BeGaAlTe4 [I-4] / DFT-r2SCAN / mean atomic volume: 29 Å³ per atom
Ge2Pb5S5Se2 [#160] / MACE-MPA-0 (machine-learned potential) / mean atomic volume: 26 Å³ per atom
Na5LiCl3Br3 [P1] / DFT-HSE06 / mean atomic volume: 31 Å³ per atom
AlAs3GaIn [#9] / r2SCAN+D3(BJ)-ATM / mean atomic volume: 24 Å³ per atom
AlGeLa [#187] / PET-OMat-S (machine-learned potential) / mean atomic volume: 24 Å³ per atom [experiment: AlGeLa (I41md): volume 23.23 Å³/atom (diffraction)]
AlLaSi [#194] / rVV10 / mean atomic volume: 23 Å³ per atom
HfMoZr [#156] / PET-OMAD-S (machine-learned potential) / mean atomic volume: 19 Å³ per atom
MnNb2Ta [#71] / DFT-PBEsol / mean atomic volume: 16 Å³ per atom
CaCdNi2 [#166] / DFT-PBEsol / mean atomic volume: 19 Å³ per atom
SrTe [P63/mmc], +2.4% uniaxial strain along [11-20] / DFT-PBEsol / mean atomic volume: 37 Å³ per atom
Cu3Au-type MnPt3, +2% biaxial strain parallel to (111) / MACE-MPA-0 (machine-learned potential) / mean atomic volume: 16 Å³ per atom [experiment: unstrained MnPt3 (Pm-3m): volume 14.80 Å³/atom (diffraction)]
Ru2SnZr [#225] / DFT-r2SCAN / mean atomic volume: 17 Å³ per atom
BaBi4Cs4Sr3 [#121] / DFT-r2SCAN / mean atomic volume: 52 Å³ per atom
GaNiSn [#216] / rev-vdW-DF2 / mean atomic volume: 18 Å³ per atom
Cu2ScY [#123] / r2SCAN+D3(BJ) / mean atomic volume: 18 Å³ per atom
L12 ZrAl3 [Pm-3m] / r2SCAN+SOC / mean atomic volume: 17 Å³ per atom [experiment: ZrAl3 (I4/mmm): volume 17.34 Å³/atom (diffraction)]
LaAuO2 [R-3m], +1% biaxial strain in the (0001) plane / MACE-MPA-0 (machine-learned potential) / mean atomic volume: 20 Å³ per atom
Cu3N (tricopper nitride) [#182] / DFT-PBEsol / mean atomic volume: 11 Å³ per atom [experiment: Cu3N (Pm-3m): volume 13.87 Å³/atom (diffraction)]
Ag3La2Pt4Zn [#21], +1% biaxial strain parallel to (100) / SevenNet-l3i5 (machine-learned potential) / mean atomic volume: 21 Å³ per atom
In2Al2SeTe3 [P3m1] / rVV10 / mean atomic volume: 33 Å³ per atom
N3Ta4 [#139] / SG4 / mean atomic volume: 12 Å³ per atom
PtS [P42/mmc] / DFT-r2SCAN / mean atomic volume: 19 Å³ per atom [experiment: volume 18.36 Å³/atom (diffraction)]
GeS2 (germanium disulphide) [#122], +3% biaxial strain parallel to (001) / HISS / mean atomic volume: 25 Å³ per atom [experiment: unstrained GeS2 (I-42d): volume 22.88 Å³/atom (diffraction)]
Ag2RuW [#40] / r2SCAN+D3(BJ)-ATM / mean atomic volume: 16 Å³ per atom
Ta3Sb [Pm-3n] / DFT-r2SCAN / mean atomic volume: 18 Å³ per atom [experiment: volume 18.24 Å³/atom (diffraction)]
GeRu2Sn [#123] / r2SCAN+rVV10 / mean atomic volume: 15 Å³ per atom
AlN3Y2 [#164] / PET-MAD-S 1.6 (machine-learned potential) / mean atomic volume: 13 Å³ per atom
InGa3N3As [P3m1] / BEEF-vdW / mean atomic volume: 16 Å³ per atom
AlNiCu [P4mm] / HISS / mean atomic volume: 12 Å³ per atom
BHf3N2 [#71], -0.75% biaxial strain parallel to (001) / DFT-PBEsol / mean atomic volume: 12 Å³ per atom
ZrV3P2 [I4mm] / DFT-PBEsol / mean atomic volume: 14 Å³ per atom
LaAl3 (lanthanum trialuminide) [#59] / optB86b-vdW / mean atomic volume: 22 Å³ per atom